Simulation summary

crystal	space group	system	functional	remark	average volume per atom [Å³/atom]	lab value
RuCoAl$_2$ intermetallic	Cmmm	-	DFT-PBEsol	-	12.3	-
HfPt2Ni	P4/mmm	-	DFT-PBEsol	-	14.8	-
MgZnSi2P4	I-4	-	WC	-	19.8	-
V$_5$Al intermetallic	Cmmm	at 5 GPa	DFT-r2SCAN	-	13.2	-
strontium titanium platinum oxide (Sr$_2$TiPtO$_6$)	I4/m	-	DFT (LDA)	-	11.6	-
magnesium aluminum selenide (MgAl$_2$Se$_4$)	I$\bar{4}$2m	biaxial ε$_∥$ = +3%, (001) plane	TM	-	25.2	-
Ba$_4$BiTeSBr	I$\bar{4}$m2	-	MS1	-	41.2	-
AsTe$_2$	C2/m	-	rVV10	-	31.0	-
Nb$_2$W intermetallic	I4/mmm	-	DFT (LDA)	-	16.5	-
HSbS2	C2/m	-	rVV10	-	21.6	-
RuCo2NiSi8	P4/mmm	+1% biaxial strain in the (001) plane	PET-OMat-S (machine-learned potential)	-	13.7	-
Nb4CN3	Amm2	-	r2SCAN+SOC	-	11.0	-
NbWMo intermetallic	P3m1	-	DFT (LDA)	-	15.7	-
Li$_3$Ru intermetallic	P6$_3$/mmc	-	MACE-MPA-0 (machine-learned potential)	-	14.3	-
wurtzite ZnSe	-	-	DFT-PBEsol	-	22.4	volume = 22.39 Å³/atom (diffraction)
rhombohedral graphite (C)	-	-	r2SCAN+rVV10	-	8.7	volume = 8.74 Å³/atom (diffraction)
Ta$_3$NbPd$_4$ intermetallic	I4/mmm	-	r2SCAN+D3(BJ)-ATM+SOC	-	15.9	-
Ta3Ti2N5	P-6m2	-	DFT-r2SCAN	doubtful	10.4	-
VCu$_7$ intermetallic	Fm$\bar{3}$m	-	DFT-PBEsol	-	11.8	-
platinum aluminum silicide (PtAl$_4$Si)	R$\bar{3}$m	-	DFT-PBEsol	-	17.5	-
TiRh$_7$ intermetallic	Fm$\bar{3}$m	-	DFT-PBEsol	-	13.6	-
calcium gold boride (CaAu$_3$B)	P4mm	-	DFT-PBEsol	-	17.3	-
Al$_6$PAs$_5$	C222	biaxial ε$_∥$ = +1.5%, (001) plane	OFR2	-	22.6	-
ZrS$_2$Br$_2$	C2/m	biaxial ε$_∥$ = +1%, (001) plane	r2SCAN+D3(BJ)	-	26.8	-